Computed values

Calculations on Ti$_{3}$TaSi$_{4}$ (space group Pmmm) (under biaxial strain of +1.2% in the (100) plane) with DFT (LDA) yield a unit-cell edge length a of 3.487 Å, a b-axis lattice constant of 4.328 Å, a cell parameter along the c axis of 7.618 Å, a mass per unit volume of 6.310 g/cm3, an avg. NN distance r$_{NN}$ of 2.574 Å and a shortest Ta–neighbor distance in the first coordination shell of 2.611 Å. Calculations on Cd2AsCl (space group R3m) (-2.4% biaxial strain in the (0001) plane) with DFT (PBEsol) yield a unit-cell edge length a of 4.310 Å, a cell parameter along the c axis of 20.96 Å, a mass per unit volume of 4.954 g/cm3, an avg. NN distance r$_{NN}$ of 2.573 Å, a shortest Cl–neighbor distance in the first coordination shell of 2.745 Å and a longest Cl–neighbour distance in the first coordination sphere of 2.964 Å. With DFT (PBEsol), we obtain for TaNb3As2Bi2 (space group Cm) a unit-cell edge length a of 12.40 Å, a b-axis lattice constant of 3.588 Å, a cell parameter along the c axis of 7.369 Å, a mass per unit volume of 10.85 g/cm3, an avg. NN distance r$_{NN}$ of 2.655 Å and a β angle of the conventional unit cell of 106.4 degrees. In experiments on In2Ni9Nd (P4/mbm), a = 8.262, c = 4.847 Å (YNi9In2 type). Calculations on In$_{2}$Ni$_{9}$Nd (space group P4/mbm) with DFT (PBE) yield a unit-cell edge length a of 8.265 Å and a cell parameter along the c axis of 4.867 Å. Calculations on Bi$_{4}$MnHfCa$_{2}$ (space group P$\bar{4}$m2) with DFT (PBEsol) yield a unit-cell edge length a of 4.408 Å, a cell parameter along the c axis of 11.07 Å, a mass per unit volume of 8.873 g/cm3, an avg. NN distance r$_{NN}$ of 3.052 Å, a shortest Mn–neighbor distance in the first coordination shell of 2.896 Å and a longest Mn–neighbour distance in the first coordination sphere of 3.117 Å. In the lab, Na4B2O5 (C2/c) shows a = 10.618, b = 8.015, c = 6.287 Å (on the paper's own axes). Calculations on Na$_{4}$B$_{2}$O$_{5}$ (space group C2/c) (under biaxial strain of -1% in the (100) plane) with DFT (PBE) yield a unit-cell edge length a of 10.76 Å, a b-axis lattice constant of 7.988 Å, a cell parameter along the c axis of 6.346 Å, a mass per unit volume of 2.506 g/cm3, an avg. NN distance r$_{NN}$ of 1.733 Å and a shortest O–neighbor distance in the first coordination shell of 1.370 Å. Calculations on MnCrSb$_{2}$O$_{6}$ (space group R3) with PBE+U yield a unit-cell edge length a of 5.656 Å and a cell parameter along the c axis of 14.31 Å. Calculations on Al$_{6}$Ru$_{4}$YEu (space group P6/mmm) with DFT (PBEsol) yield a unit-cell edge length a of 5.423 Å, a cell parameter along the c axis of 8.013 Å, a mass per unit volume of 6.566 g/cm3 and an avg. NN distance r$_{NN}$ of 2.639 Å. With DFT (PBEsol), we obtain for ordered Al$_{0.75}$In$_{0.25}$N (space group I4/mmm) (ε_[001] = +2.4%, uniaxial) a unit-cell edge length a of 4.236 Å, a cell parameter along the c axis of 8.584 Å, a mass per unit volume of 5.429 g/cm3, an avg. NN distance r$_{NN}$ of 2.073 Å, a shortest In–neighbor distance in the first coordination shell of 2.118 Å and a longest In–neighbour distance in the first coordination sphere of 2.297 Å. With DFT (LDA), we obtain for a sheet of phosphorus (P) a unit-cell edge length a of 3.276 Å, a b-axis lattice constant of 4.365 Å, an avg. NN distance r$_{NN}$ of 2.206 Å and a geometric thickness (center to center of the outermost atoms) of 2.116 Å. With DFT (r2SCAN), we obtain for tritungsten carbide (W$_{3}$C) (space group Pnma) (under biaxial strain of -1.6% in the (010) plane) a unit-cell edge length a of 5.465 Å, a b-axis lattice constant of 7.674 Å, a cell parameter along the c axis of 4.899 Å, a mass per unit volume of 18.22 g/cm3, an avg. NN distance r$_{NN}$ of 2.159 Å and a shortest W–neighbor distance in the first coordination shell of 2.147 Å. Calculations on SiGe (space group R-3m) (+2% biaxial strain in the (10-10) plane) with DFT (PBE) yield a unit-cell edge length a of 3.961 Å, a cell parameter along the c axis of 19.84 Å, a mass per unit volume of 3.671 g/cm3, an avg. NN distance r$_{NN}$ of 2.437 Å, a shortest Ge–neighbor distance in the first coordination shell of 2.462 Å and a longest Ge–neighbour distance in the first coordination sphere of 2.480 Å. In experiments on Li2SnF6 (P-31m), a = 4.95, c = 4.56 Å (α, Li2ZrF6 type, low-temperature phase). With DFT (PBE), we obtain for lithium hexafluorostannate (Li$_{2}$SnF$_{6}$) (space group P$\bar{3}$1m) a unit-cell edge length a of 5.045 Å, a cell parameter along the c axis of 4.631 Å, a mass per unit volume of 4.011 g/cm3 and an avg. NN distance r$_{NN}$ of 2.019 Å. With DFT (PBEsol), we obtain for ordered Ge$_{0.25}$Sn$_{0.375}$Si$_{0.375}$ (space group R3m) (at a pressure of 2 GPa) a unit-cell edge length a of 4.145 Å, a cell parameter along the c axis of 40.58 Å, a mass per unit volume of 4.831 g/cm3, an avg. NN distance r$_{NN}$ of 2.490 Å, a shortest Sn–neighbor distance in the first coordination shell of 2.552 Å and a longest Sn–neighbour distance in the first coordination sphere of 2.628 Å. With DFT (PBEsol), we obtain for Mo$_{3}$NbAs$_{4}$ (space group Pm) (under biaxial strain of -0.5% in the (001) plane) a unit-cell edge length a of 5.957 Å, a b-axis lattice constant of 3.361 Å, a cell parameter along the c axis of 6.463 Å, a mass per unit volume of 8.733 g/cm3, an avg. NN distance r$_{NN}$ of 2.526 Å and a shortest As–neighbor distance in the first coordination shell of 2.497 Å. With DFT (LDA), we obtain for ordered Hf$_{0.25}$Zr$_{0.75}$Se$_{2}$ (space group P$\bar{4}$m2) (at a pressure of 0.5 GPa) a unit-cell edge length a of 4.541 Å, a cell parameter along the c axis of 13.10 Å, a mass per unit volume of 6.663 g/cm3, an avg. NN distance r$_{NN}$ of 2.645 Å, a shortest Hf–neighbor distance in the first coordination shell of 2.637 Å and a longest Hf–neighbour distance in the first coordination sphere of 2.967 Å. Calculations on W4S7Se (space group Pm) (+1% uniaxial strain along [010]) with PBE+D3(BJ) yield a unit-cell edge length a of 5.473 Å, a b-axis lattice constant of 3.200 Å, a cell parameter along the c axis of 12.21 Å, a mass per unit volume of 8.066 g/cm3, an avg. NN distance r$_{NN}$ of 2.415 Å and a shortest Se–neighbor distance in the first coordination shell of 2.526 Å. With rev-vdW-DF2, we obtain for WNbSe$_{2}$Te$_{2}$ (space group P3m1) a unit-cell edge length a of 3.488 Å, a cell parameter along the c axis of 13.41 Å, a mass per unit volume of 8.104 g/cm3, an avg. NN distance r$_{NN}$ of 2.644 Å, a shortest Te–neighbor distance in the first coordination shell of 2.740 Å and a longest Te–neighbour distance in the first coordination sphere of 2.796 Å. With DFT (PBE), we obtain for RuNiBi2 (space group P-3m1) (+0.8% biaxial strain in the (0001) plane) a unit-cell edge length a of 4.193 Å, a cell parameter along the c axis of 5.460 Å, a mass per unit volume of 11.54 g/cm3, an avg. NN distance r$_{NN}$ of 2.751 Å, a shortest Ru–neighbor distance in the first coordination shell of 2.730 Å and a longest Ru–neighbour distance in the first coordination sphere of 2.787 Å. Calculations on NbTa$_{5}$ (space group P2/m) (under biaxial strain of +1.5% in the (001) plane) with DFT (r2SCAN) yield a unit-cell edge length a of 2.908 Å, a b-axis lattice constant of 4.748 Å, a cell parameter along the c axis of 7.971 Å, a mass per unit volume of 15.05 g/cm3, an avg. NN distance r$_{NN}$ of 2.815 Å and a shortest Nb–neighbor distance in the first coordination shell of 2.816 Å. As measured, ZnV2O6 (C2) at ambient pressure has a density of 4350 kg/m³. As measured, ZnV2O6 (C2/m) has a = 9.245, b = 3.528, c = 6.573 Å (powder XRD, on the paper's own axes). Calculations on brannerite-type zinc metavanadate (at a pressure of 2 GPa) with DFT (r2SCAN) yield a unit-cell edge length a of 9.209 Å, a b-axis lattice constant of 3.494 Å, a cell parameter along the c axis of 6.502 Å, a mass per unit volume of 4.537 g/cm3, an avg. NN distance r$_{NN}$ of 1.745 Å and a shortest O–neighbor distance in the first coordination shell of 1.671 Å. With DFT (PBEsol), we obtain for TaTi2VSi4 (space group Pmm2) (at 12 GPa) a unit-cell edge length a of 3.412 Å, a b-axis lattice constant of 7.432 Å, a cell parameter along the c axis of 4.195 Å, a mass per unit volume of 6.869 g/cm3, an avg. NN distance r$_{NN}$ of 2.513 Å and a shortest Si–neighbor distance in the first coordination shell of 2.500 Å. Calculations on Sc$_{2}$AlN$_{3}$ (space group Immm) with DFT (PBE) yield a unit-cell edge length a of 3.085 Å, a b-axis lattice constant of 4.466 Å, a cell parameter along the c axis of 9.237 Å, a mass per unit volume of 4.147 g/cm3, an avg. NN distance r$_{NN}$ of 2.141 Å and a shortest Sc–neighbor distance in the first coordination shell of 2.176 Å. Calculations on VTiHf$_{2}$N$_{4}$ (space group P4mm) (at a pressure of 2 GPa) with DFT (r2SCAN) yield a unit-cell edge length a of 3.090 Å, a cell parameter along the c axis of 8.752 Å, a mass per unit volume of 10.17 g/cm3, an avg. NN distance r$_{NN}$ of 2.074 Å, a shortest Hf–neighbor distance in the first coordination shell of 2.074 Å and a longest Hf–neighbour distance in the first coordination sphere of 2.362 Å.